DFT results

crystal  symmetry  system  functional  remark  result  expt.
MoCrC2Se2  P2/m  -  DFT (LDA)  -  unit-cell parameter a 4.979 Å; b 3.018 Å; unit-cell parameter c 5.777 Å; calculated density 6.556 g cm⁻³; average nearest-neighbour interatomic distance 2.072 Å; conventional-cell β 105.7 degrees  -
AlIn4GaS6  -  sheet  DFT-PBEsol  doubtful  ionization potential 6.1 eV  -
As2B2InP  P3m1  -  WC  -  electronic DOS in a window of about ±0.2 eV centered on the Fermi energy 0.086 states/eV per atom  -
HfZrN2  P3m1  at 12 GPa  DFT (r2SCAN)  -  electronic DOS in a window of about ±0.4 eV centered on the Fermi energy 0.236 states/eV per atom  -
51R-SiC  R3m  +1.5% biaxial strain in the (0001) plane, other dimensions held  DFT (r2SCAN)  -  average nearest-neighbour interatomic distance 1.896 Å; distance from carbon to the closest atom in its first coordination shell 1.893 Å; longest C bond length in the first coordination shell 1.909 Å  -
intermetallic NbW  Cmmm  -  DFT-PBE  -  calculated density 13.60 g cm⁻³; average nearest-neighbour interatomic distance 2.795 Å; unit-cell parameter a 3.235 Å; b 4.559 Å; unit-cell parameter c 4.582 Å; average nearest-neighbor distance at the 8-coordinate W site 2.800 Å  -
ferroelectric orthorhombic O2Zr  -  -  DFT (LDA)  -  energy relative to the fluorite phase -10.36 meV/atom  -
CsCl-type PdTi  -  -  DFT-PBEsol  -  electronic DOS in a window of about ±0.2 eV centered on the Fermi energy 1.480 states/eV per atom; average band velocity magnitude at E_F 3.749 10⁵ m/s  -
GeNi2Si  P21/m  uniaxial [100] strain of -2.4%  DFT-PBE  -  electronic DOS in a window of about ±0.2 eV centered on the Fermi energy 0.289 states/eV per atom  -
In2PSb  P3m1  at a pressure of 4 GPa  DFT (LDA)  -  electronic DOS in a window of about ±0.2 eV centered on the Fermi energy 0.047 states/eV per atom  -
fluorite-type Al2Cu  Fm-3m  -  SevenNet-0 (machine-learned potential)  -  formation energy per atom -0.2 eV/atom  Al2Cu (θ, I4/mcm): formation enthalpy = -40.2 kJ/mol
Cd2ZnSe3 (cadmium zinc selenide)  I-4m2  ε_biax = -1% in the (001) plane  DFT-PBE  -  direction-averaged hole mass m_h (harmonic mean) 0.157 m0; total energy per atom referenced to zero strain 1.025 meV/atom; average in-plane normal stress (+ tensile, − compressive) -0.521 GPa  -
CaCo2Ge2 (calcium cobalt germanide)  I4/mmm  -  DFT (r2SCAN)  -  electronic DOS in a window of about ±0.2 eV centered on the Fermi energy 0.363 states/eV per atom  -
TaWMo  Fmm2  +1.5% uniaxial strain along [100]  LAK  -  electronic DOS in a window of about ±0.2 eV centered on the Fermi energy 0.488 states/eV per atom; average band velocity magnitude at E_F 6.917 10⁵ m/s  -
GaAlP2 (gallium aluminum phosphide)  P3m1  uniaxial [0001] strain of -0.5%  PBE+D3(BJ)  -  m_e* 0.29 m0  -
β-BiPd  -  +1.6% equibiaxial strain in (100), other strain components zero  DFT-PBEsol  -  electronic DOS in a window of about ±0.4 eV centered on the Fermi energy 0.463 states/eV per atom; total energy per atom referenced to zero strain 6.809 meV/atom; average in-plane normal stress (+ tensile, − compressive) 3.213 GPa  -
HfTa4C5  C2/m  -2.4% uniaxial strain along [010], other dimensions held  PET-MAD-S 1.6 (machine-learned potential)  -  total energy per atom referenced to zero strain 9.336 meV/atom; uniaxial stress (tension positive) -11.18 GPa  -
2H-Se2W  P63/mmc  ε_biax = +1% in the (0001) plane  GFN1-xTB (tight binding)  -  volume 19 Å3/atom  unstrained Se2W (P63/mmc): volume = 20.26 Å³/atom (diffraction)
Mg4SSe2Te  P3m1  -  PET-OMAD-S (machine-learned potential)  -  softest optical mode frequency at q = 0 (negative if unstable) 25.99 cm^-1  -
GaAl2Sb3  I-4m2  -  DFT (LDA)  -  elastic stiffness constant C33 87.08 GPa; elastic stiffness constant C44 41.32 GPa  -
cubic BaO3Zr  -  initial space group Amm2  DFT (r2SCAN)  -  volume 15 Å3/atom  volume = 14.73 Å³/atom (diffraction)
Sn2CGe  P63mc  -1% biaxial strain in the (0001) plane  MACE-MPA-0 (machine-learned potential)  -  volume 22 Å3/atom  -
Ge2SiSn  I-42d  ε_biax = -1.5% in the (001) plane  DFT-PBEsol  -  ε_⊥ (normal to the (001) plane) 1.260 %  -
wurtzite AlSb  -  -  DFT-PBE  -  Hill shear modulus 28.18 GPa; VRH-averaged elastic modulus E 71.06 GPa; elastic stiffness constant C11 91.03 GPa; elastic stiffness constant C12 33.15 GPa; elastic stiffness constant C13 23.18 GPa  AlSb (F-43m): shear modulus = 33 GPa (polycrystal, 298 K), Young's modulus = 83 GPa (polycrystal, 298 K)